Calculated properties

HSE06@PBE gives MgBaNa2P2O8 (#147) (-2.25% biaxial strain in the (0001) plane, other dimensions held) a theoretical minimum direct band gap of 7.384 eV.

SCAN gives ordered BeZnS1.5Se0.5 (#156) a mh* (harmonic average over directions) of 0.435 m_0.

SevenNet-l3i5 (machine-learned potential) gives InSc6N7 (#166) (at 6 GPa) an atomic volume of 11.4 A^3/atom.

DFT-LDA predicts that Zr6NiTe2 (P-62m) (-0.8% biaxial strain in the (10-10) plane) has a D(E) averaged from about 0.2 eV below to about 0.2 eV above EF of 0.611 states/eV per atom, an energy relative to the unstrained structure of 1.910 meV atom⁻¹ and an average of the two in-plane principal stresses (tension taken as positive) of -1.899 GPa.

r2SCAN meta-GGA predicts that La4LuSc3O12 (P-1) (-1% uniaxial strain along [001]) has an atomic volume of 13.7 A^3/atom.

SevenNet-0+D3(BJ) (machine-learned potential) gives NaTaS3 (R3c) a single-crystal elastic constant C11 of 68.21 GPa, a single-crystal elastic constant C12 of 50.48 GPa, a single-crystal elastic constant C13 of 34.27 GPa, a single-crystal elastic constant C33 of 60.66 GPa and a single-crystal elastic constant C44 of -14.80 GPa.

r2SCAN meta-GGA gives Ga4P3Sb (R3m) a formation energy per atom of -0.38 eV/atom.

vdW-DF-C09 predicts that a freestanding sheet of P (-1.6% biaxial strain in its plane) (remark: without LO-TO splitting) has a highest-frequency Γ mode without LO–TO splitting of 477 1/cm.

GW (G₀W₀@PBE) gives ordered Zr0.5Ti0.5PdSn (#115) a theoretical band gap of 0.58 eV.

PBE+D3(BJ) gives ordered In0.5Ga0.5S (#160) an average electron effective mass of 0.16 m_0.

PBE+U predicts that AlMnAgF6 (#102) has a cell length a of 5.002 angstrom and a cell length c of 9.679 angstrom.

DFT (PBEsol) predicts that Ga2Al2N3Sb (Pm) has a D_calc of 4.821 g cm⁻³, a ⟨dNN⟩ of 1.973 angstrom, a cell length a of 5.176 angstrom, a b-axis lattice constant of 3.250 angstrom, a cell length c of 7.317 angstrom and an angle between the a and c axes of the conventional cell of 91.61 degrees.

SevenNet-l3i5 (machine-learned potential) gives ZrSrO3 (#221) (at 12 GPa) a polycrystalline shear modulus in the Voigt-Reuss-Hill approximation of 96.45 GPa, a modulus of elasticity (Hill average) of 249.2 GPa, a single-crystal elastic constant C11 of 406.1 GPa, a single-crystal elastic constant C12 of 96.48 GPa, a single-crystal elastic constant C44 of 69.59 GPa and a ν_VRH of 0.292. Measurements on ZrSrO3 (Pnma) at ambient pressure find a Poisson's ratio of 0.25. Measurements on ZrSrO3 (perovskite, Pnma) at ambient pressure find a Young's modulus of 170 GPa.

DFT (PBEsol) predicts that Sr2HfSnO6 (Fm-3m) has a theoretical minimum direct band gap of 3.908 eV.

DFT (PBEsol) gives SnTe (#160) a polycrystalline shear modulus in the Voigt-Reuss-Hill approximation of 30.84 GPa, a modulus of elasticity (Hill average) of 75.91 GPa, a single-crystal elastic constant C11 of 86.80 GPa, a single-crystal elastic constant C12 of 18.83 GPa, a single-crystal elastic constant C13 of 35.53 GPa and a single-crystal elastic constant C33 of 69.48 GPa. Experiment gives SnTe (Fm-3m) a shear modulus of 20.8 GPa (isotropic average of measured elastic constants) and a Young's modulus of 51.2 GPa (ultrasonic pulse echo).

rSCAN predicts that AlInO3 (#160) has a formation energy per atom of -2.34 eV/atom.